Computed values

Within LAK, S₂V₃ [R32] (remark: doubtful: it includes the strain energy of another functional's geometry) is found to have a formation energy of -0.44 eV per atom.
NaInSe2 [R-3m] (+2.4% biaxial strain in the (0001) plane) was studied in PBEsol on HSE06 bands + spin-orbit coupling, where its electron mobility at 300 K (mean over directions) equals 146.5 cm²/(V s), its electron mobility at 300 K (in the strained plane, on average) equals 159.1 cm²/(V s) and its electron mobility at 300 K (normal to the strained plane) equals 121.3 cm²/(V s).
Zn2SeTe [P-4m2] (at 2 GPa) was studied in PET-MAD-S 1.6 (machine-learned potential), where its volume equals 24.7 Å³ per atom.
Al₂NP [R3̄m] was studied in PET-OMAD-S (machine-learned potential), where its lowest optical phonon at the zone centre (negative if imaginary) equals 229.5 cm⁻¹.
ordered Ga₀.₅Al₀.₅N [P3m1] was studied in PBE+D3, where its volume equals 11.0 Å³ per atom.
Cs₂I₃Rb [P3̄m1] was studied in PET-OMAD-S (machine-learned potential), where its volume equals 44.2 Å³ per atom.
Within MACE-MPA-0 (machine-learned potential), Ba₂O₆RuTa [Fm3̄m] is found to have a volume of 13.8 Å³ per atom.
Within SevenNet-0 (machine-learned potential), CaO₂Zn [I4₁/amd] is found to have a lowest optical phonon at the zone centre (negative if imaginary) of -117.4 cm⁻¹.
Within AM05, zinc-blende SZn (under uniaxial strain of -0.5% in the [111] direction) is found to have an energy relative to the unstrained cell of 0.186 meV/atom and a uniaxial stress, positive in tension of -0.619 GPa.
Within DFT-PBEsol, vacancy-ordered double perovskite Cl₆Cs₂Sn (at 1.5 gigapascals) is found to have a lattice constant a of 10.02 Å, a density of 3.942 g/cm³, a mean distance to the nearest neighbour of 2.687 Å, a shortest distance from Cl to its first shell of neighbours of 2.442 Å, a longest distance from Cl to its first shell of neighbours of 2.442 Å and a change in volume of -9.150 %. Experiment gives Cl6Cs2Sn (K2PtCl6 type, Fm-3m) at ambient pressure a = 10.35 Å.
Within DFT (LDA), Nb₃Ti [P4/mmm] is found to have a density of states within about 0.2 eV of the Fermi level of 1.668 states/eV per atom and a mean Fermi velocity of 3.958 10⁵ m/s.
β-AlCo (at 10 gigapascals) was studied in DFT-PBEsol, where its electron-phonon coupling constant λ equals 0.059 and its electrons' mean free path at 300 K equals 72.30 nm.
Within DFT-PBE, Ca₂N₂Zn [I4/mmm] (at 8 gigapascals) (remark: without LO-TO splitting) is found to have a highest zone-center phonon frequency of 697 cm⁻¹.
Within PET-OMAD-S (machine-learned potential), ReSTe [F4̄3m] is found to have a bulk modulus of 86 GPa.
Within DFT-PBEsol, KTaO3 [Pm-3m] (+1.5% biaxial strain in the (001) plane, other dimensions held) is found to have a mean distance to the nearest neighbour of 2.177 Å, a shortest distance from Ta to its first shell of neighbours of 1.995 Å and a longest distance from Ta to its first shell of neighbours of 2.025 Å.
blue gold (AuIn₂) (under uniaxial strain of +2% in the [110] direction) was studied in PET-MAD-S 1.6 (machine-learned potential), where its volume equals 23.8 Å³ per atom. Measurements on unstrained AuIn2 (Fm-3m) find a volume of 22.91 Å³/atom (diffraction).